Calculations on cubic MnPd2In in Fm-3m (+2% biaxial strain in the (001) plane) with DFT (PBEsol) yield a volume per atom of 15.8 Å³ per atom. With sX-LDA, we obtain for trigonal CsLiTeSe in P3m1 a volume per atom of 33.6 Å³ per atom. With SevenNet-l3i5 (machine-learned potential), we obtain for YbPt5 in Cm (+2% biaxial strain in the (001) plane) (remark: doubtful: the cells may differ in a second way, such as a distortion that only some of them made, so their differences needn't come from the stated change) a volume per atom of 18.1 Å³ per atom. Calculations on SrHg3Ga in I4mm with GAM (remark: doubtful: it relaxed to a cell whose proportions differ from the given one's by over 8%) yield a volume per atom of 30.9 Å³ per atom. Calculations on N-diniobium pentoxide (+2% biaxial strain in the (001) plane) with DFT (PBEsol) yield a volume per atom of 14.5 Å³ per atom. Experiment gives unstrained Nb2O5 (C2/c) a volume of 11.91 Å³/atom (diffraction). With r2SCAN meta-GGA, we obtain for monoclinic Sc5GeSeS4 in C2/m (+2.4% biaxial strain in the (010) plane) a volume per atom of 21.1 Å³ per atom. With HSE06 hybrid DFT, we obtain for tetragonal CdHgZn2S4 in I-42m (-2% uniaxial strain along [001]) a volume per atom of 22.6 Å³ per atom. With r²SCAN+rVV10, we obtain for tetragonal Nb2Pd in P4/nmm a volume per atom of 16.8 Å³ per atom. Calculations on tetragonal TaAu5 in P4/mmm with DFT (PBEsol) yield a volume per atom of 17.0 Å³ per atom. Calculations on C12H8O2S in C2/c (at 1.5 GPa) with rVV10 yield a volume per atom of 9.4 Å³ per atom. In the lab, C12H8O2S (C2/c) at ambient pressure shows a volume of 10.61 Å³/atom (173 K, diffraction). With DFT (PBEsol), we obtain for monoclinic CoPt2PdSi4 in Pm a volume per atom of 13.9 Å³ per atom. Calculations on trigonal BaRhSO6 in P312 with PET-OMat-S (machine-learned potential) yield a volume per atom of 13.8 Å³ per atom. Calculations on HfCoGa2 in Cmcm with HSE06 hybrid DFT yield a volume per atom of 15.0 Å³ per atom. Experimentally, HfCoGa2 (I4mm) has a volume of 15.17 Å³/atom (diffraction). Calculations on tetragonal UFe2Si2 in I4/mmm with DFT (PBEsol) yield a volume per atom of 13.9 Å³ per atom. With DFT (PBEsol), we obtain for beta-CuCNS in P6_3mc (-1.5% uniaxial strain along [11-20]) a volume per atom of 16.6 Å³ per atom. In the lab, unstrained CuCNS (Pbca) shows a volume of 16.53 Å³/atom (diffraction). Calculations on PtVMoS6 in Cm with rev-vdW-DF2 yield a volume per atom of 17.5 Å³ per atom. With HISS, we obtain for orthorhombic Cd2FeHgTe4 in Pmm2 (+0.75% uniaxial strain along [010]) a volume per atom of 33.6 Å³ per atom. With Stillinger-Weber (force field), we obtain for Cd2Zn2SSe3 in R3m a volume per atom of 24.3 Å³ per atom. Calculations on Cu2Ni3Sn2 in Cm with PET-OMat-S (machine-learned potential) yield a volume per atom of 15.5 Å³ per atom. With DFT (PBEsol), we obtain for orthorhombic Mn4FeNi3 in Pmmm a volume per atom of 11.5 Å³ per atom. Calculations on orthorhombic PdNi2B in Cmcm (-0.5% biaxial strain in the (001) plane) with DFT (PBEsol) yield a volume per atom of 10.1 Å³ per atom. Calculations on RbVCl6 in C2/m with PET-OMat-S (machine-learned potential) (remark: doubtful: it relaxed to a cell whose proportions differ from the given one's by over 8%) yield a volume per atom of 32.2 Å³ per atom. With DFT (PBEsol), we obtain for L12 Pd3Au in Pm-3m a volume per atom of 15.1 Å³ per atom. With PBEsol+U, we obtain for tetragonal Ca3BeN2O in P4/mmm a volume per atom of 14.0 Å³ per atom. With DFT (PBEsol), we obtain for rhombohedral ScCuAl4Ge2 in R-3m a volume per atom of 17.6 Å³ per atom. With PET-MAD-S 1.6+D3(BJ) (machine-learned potential), we obtain for monoclinic ordered WS0.75Se1.25 in Pm (+1.6% biaxial strain in the (001) plane) a volume per atom of 20.2 Å³ per atom. Calculations on trigonal InAl5AsSb5 in P3m1 with r2SCAN meta-GGA yield a volume per atom of 29.3 Å³ per atom. Calculations on trigonal Ca2H3Br in P-3m1 (+0.8% uniaxial strain along [0001]) with DFT (PBEsol) yield a volume per atom of 14.5 Å³ per atom. With MACE-MPA-0 (machine-learned potential), we obtain for orthorhombic LaSc2Si4 in Immm (-1.5% biaxial strain in the (001) plane) a volume per atom of 19.1 Å³ per atom. Calculations on hexagonal TlGaSeTe in P-6m2 with rev-vdW-DF2 yield a volume per atom of 30.5 Å³ per atom. Calculations on cubic CaIn5O8 in F-43m with r2SCAN meta-GGA yield a volume per atom of 14.3 Å³ per atom. With DFT (PBEsol), we obtain for MoPO5 in C2/c a volume per atom of 12.6 Å³ per atom. As measured, MoPO5 (Cc) has a volume of 12.23 Å³/atom (300 K, diffraction).